Computed values

compound; symmetry; functional; cell volume per atom [Å³/atom]; expt.
monoclinic NaRuAs; P2_1/c; r2SCAN; 18.6; -
orthorhombic ScRu2B3; Cmcm; PBE; 10.6; -
AgBF4; I41/a; PBE; 13.3; AgBF4 (Pnma): volume = 12.09 Å³/atom (diffraction)
tetragonal LaMn2Al2B; P4/mmm; PBE; 16.0; -